Simulation summary

[GGA-PBEsol] YBiSb4O8BrCl (space group I4mm): formation energy per atom = -1.72 eV atom⁻¹
[GGA-PBEsol] monoclinic La6PS5 (space group C2/m): formation energy per atom = -2.16 eV atom⁻¹
[optB86b-vdW] tetragonal KIn2ClBr2 (space group I4/mmm) (remark: doubtful: it includes the strain energy of another functional's geometry): formation energy per atom = -1.27 eV atom⁻¹
[PET-MAD-S 1.6 (machine-learned potential)] hexagonal Y6PdBi2 (space group P-62m): formation energy per atom = -0.73 eV atom⁻¹
[PET-OMat-S (machine-learned potential)] orthorhombic Ni2CuAl (space group Pmmm): formation energy per atom = -0.36 eV atom⁻¹; vs experiment: Ni2CuAl (alloy, Pm-3m): formation enthalpy -0.4032 eV/atom (high-temperature direct reaction calorimetry)
[HSE06+D3(BJ)] rhombohedral SbAt3 (space group R-3), nanosheet, 1-layer slab (remark: doubtful: it includes the strain energy of another functional's geometry): formation energy per atom = -0.36 eV atom⁻¹
[GGA-PBEsol] MoCo2Al (space group P4/mmm): formation energy per atom = -0.32 eV atom⁻¹
[SCAN+rVV10] stannite copper cadmium germanium sulfide (remark: doubtful: it includes the strain energy of another functional's geometry): formation energy per atom = -0.54 eV atom⁻¹
[PET-MAD-S 1.6 (machine-learned potential)] tetragonal Ga8Sn (space group I4/mmm): formation energy per atom = 0.17 eV atom⁻¹
[rVV10] monoclinic Sn2HfF8 (space group C2/m): formation energy per atom = -3.08 eV atom⁻¹
[GGA-PBEsol] rhombohedral Au2Cu3InSn6 (space group R-3): formation energy per atom = -0.09 eV atom⁻¹
[MACE-MPA-0 (machine-learned potential)] rhombohedral magnesium zirconate (MgZrO3) (space group R-3): formation energy per atom = -3.21 eV atom⁻¹
[GGA-PBEsol] monoclinic LaTl5Te4 (space group C2/m): formation energy per atom = -0.52 eV atom⁻¹
[GGA-PBEsol] monoclinic Pb3CdSeTe3 (space group Cm): formation energy per atom = -0.38 eV atom⁻¹
[BLYP] tetragonal YScZr6Cu4 (space group I4mm) (remark: doubtful: it includes the strain energy of another functional's geometry): formation energy per atom = -0.13 eV atom⁻¹
[PET-OMAD-S (machine-learned potential)] Sr6Se2TeS3 (space group Cm): formation energy per atom = -2.06 eV atom⁻¹